Crystal	Space group	Case	Theory	Remark	Result	expt.
In3P2As	I-4m2	-	GGA-PBEsol	-	lattice constant a 4.209 Å; lattice constant c 17.81 Å; density 5.066 g/cm³; mean distance to the nearest neighbour 2.566 Å	-
Ti2CGe MAX phase	P63/mmc	-1.5% uniaxial strain along [0001]	GGA-PBEsol	-	lattice constant a 3.066 Å; lattice constant c 12.69 Å; density 5.799 g/cm³; mean distance to the nearest neighbour 2.252 Å; shortest distance from Ti to its first shell of neighbours 2.104 Å; longest distance from Ti to its first shell of neighbours 2.104 Å	unstrained Ti2CGe (H-phase, P63/mmc): a = 3.079, c = 12.93 Å (X-ray diffraction); unstrained Ti2CGe (P63/mmc): density 5.68 g/cm³ (theoretical density from lattice parameters)
GeSi3	P3m1	-	GGA-PBEsol	-	lattice constant a 3.863 Å; lattice constant c 6.383 Å; density 3.159 g/cm³; mean distance to the nearest neighbour 2.367 Å	-
Mg2Pb (magnesium plumbide)	Fm-3m	-	GGA-PBEsol	-	lattice constant a 6.828 Å; density 5.337 g/cm³; mean distance to the nearest neighbour 2.957 Å; mean distance from Pb to its 8 nearest neighbours 2.957 Å	a = 6.836 Å (antifluorite, 298 K), density 5.1 g/cm³ (antifluorite)
lime (CaO)	-	at 10 GPa	GGA-PBEsol	-	lattice constant a 4.653 Å; density 3.698 g/cm³; mean distance to the nearest neighbour 2.326 Å; shortest distance from O to its first shell of neighbours 2.326 Å; longest distance from O to its first shell of neighbours 2.326 Å; change in volume -7.089 %	CaO (Fm-3m) at ambient pressure: a = 4.81 Å (powder, X-ray diffraction), density 3.3 g/cm³ (298 K)
germanium-I	-	at 4 GPa	GGA-PBEsol	-	lattice constant a 5.573 Å; density 5.573 g/cm³; mean distance to the nearest neighbour 2.413 Å; shortest distance from Ge to its first shell of neighbours 2.413 Å; longest distance from Ge to its first shell of neighbours 2.413 Å; change in volume -5.094 %	Ge (Fd-3m) at ambient pressure: a = 5.66 Å; Ge (diamond cubic, Fd-3m) at ambient pressure: density 5.323 g/cm³ (293 K)
BiScInN3	I4mm	-	r²SCAN	doubtful	lattice constant a 3.348 Å; lattice constant c 15.05 Å; mean distance from the Bi site to its 6 nearest neighbours 2.462 Å	-
LiBSiO4	I-4	at 15 GPa	GGA-PBEsol	-	lattice constant a 4.220 Å; lattice constant c 6.614 Å; density 3.098 g/cm³; mean distance to the nearest neighbour 1.538 Å; shortest distance from B to its first shell of neighbours 1.454 Å; longest distance from B to its first shell of neighbours 1.454 Å	LiBSiO4 (I-4) at ambient pressure: a = 4.379, c = 6.778 Å (single crystal, single-crystal diffraction)